tetragonal Ba-Mg-Pt-Sn compound Ba$_2$MgPt$_3$Sn$_4$ in P$\bar{4}$m2 by r²SCAN -> average volume per atom 25.0 A^3/atom
orthorhombic Ti-V-Zn compound Ti$_3$VZn$_2$ in Cmmm by r²SCAN -> average volume per atom 15.6 A^3/atom
triclinic AgZn$_2$PuO$_6$ (silver zinc plutonium oxide) in P1 by r2SCAN+U -> average volume per atom 13.2 A^3/atom
monoclinic YBiO$_2$S in P2$_1$/m by r²SCAN -> average volume per atom 18.4 A^3/atom
triclinic C$_{20}$H$_{19}$N in P$\bar{1}$ by r2SCAN+rVV10 -> average volume per atom 8.8 A^3/atom
orthorhombic RbMnScTe$_3$ (rubidium manganese scandium telluride) in Cmcm by r2SCAN+rVV10 -> average volume per atom 32.1 A^3/atom
ZnCrPuO6 in P-31c by r2SCAN+U -> average volume per atom 11.4 A^3/atom
tetragonal V-Cr-Pt compound V$_4$CrPt$_5$ in P4/mmm by r²SCAN -> average volume per atom 14.2 A^3/atom
Zr4Ni3Pt in Pmm2 by r²SCAN -> average volume per atom 17.3 A^3/atom
triclinic C$_9$H$_{18}$CoN$_3$OS$_2$ in P$\bar{1}$ by r2SCAN+rVV10 -> average volume per atom 8.6 A^3/atom
tetragonal Mg-Ta-Rh-Ir compound MgTaRhIr in I$\bar{4}$m2 by r²SCAN -> average volume per atom 15.3 A^3/atom
monoclinic Ba-Zn-Ga compound Ba$_3$Zn$_2$Ga$_4$ in C2/m by r²SCAN -> average volume per atom 27.5 A^3/atom
Li2TaN2F in Pmmn by r²SCAN -> average volume per atom 9.7 A^3/atom
rhombohedral IrPt$_3$Sb$_8$ (iridium platinum antimonide) in R$\bar{3}$ by r²SCAN -> average volume per atom 22.8 A^3/atom
Sr4Ir3C5 in C2/m by r²SCAN -> average volume per atom 19.1 A^3/atom
Y2NiAg3 in Pmm2 by r²SCAN -> average volume per atom 20.9 A^3/atom
tetragonal Sr-Ca-Zn compound Sr$_2$Ca$_2$Zn in I4/mmm by r²SCAN -> average volume per atom 39.8 A^3/atom
orthorhombic Ca-Au-Ga compound Ca$_3$Au$_4$Ga$_4$ in Immm by r²SCAN -> average volume per atom 20.6 A^3/atom
Ag4GaAl8 in Pm by r²SCAN -> average volume per atom 17.0 A^3/atom
orthorhombic Y-Zn-In compound Y$_2$Zn$_2$In$_3$ in Cmcm by r²SCAN -> average volume per atom 23.1 A^3/atom
Y3FeNi8 in R-3m by r²SCAN -> average volume per atom 14.4 A^3/atom
triclinic NaAg$_2$NpCl$_8$ (sodium silver neptunium chloride) in P$\bar{1}$ by r2SCAN+rVV10 -> average volume per atom 25.8 A^3/atom
Rb2NaMgBr5 in Cmc21 by r2SCAN+rVV10 -> average volume per atom 32.1 A^3/atom
rhombohedral Rb-Pt-Cd compound Rb$_2$Pt$_2$Cd in R$\bar{3}$m by r2SCAN+rVV10 -> average volume per atom 39.5 A^3/atom
triclinic C$_8$H$_7$CoN$_3$OS$_2$ in P$\bar{1}$ by r2SCAN+rVV10 -> average volume per atom 11.8 A^3/atom [measured: volume = 12.69 Å³/atom (298 K, diffraction)]
rhombohedral InSnCl$_3$ (indium tin chloride) in R3c by r2SCAN+rVV10 -> average volume per atom 29.5 A^3/atom
monoclinic Rb$_3$KTl$_2$F$_6$ (rubidium potassium thallium fluoride) in C2/m by r²SCAN -> average volume per atom 21.5 A^3/atom
orthorhombic Ba$_2$OSe in Cmc2$_1$ by r2SCAN+rVV10 -> average volume per atom 31.8 A^3/atom
orthorhombic La$_3$Zn$_2$Si$_2$ (lanthanum zinc silicide) in Immm by r²SCAN -> average volume per atom 25.0 A^3/atom
RbCoInCl6 in C2 by r2SCAN+U+rVV10 -> average volume per atom 28.8 A^3/atom
orthorhombic Li$_3$CrO$_4$ (lithium chromate(V)) in P2$_1$2$_1$2$_1$ by r2SCAN+U -> average volume per atom 10.6 A^3/atom
hexagonal Sc-Zn-Al compound Sc$_2$Zn$_3$Al in P6$_3$/mmc by r²SCAN -> average volume per atom 16.8 A^3/atom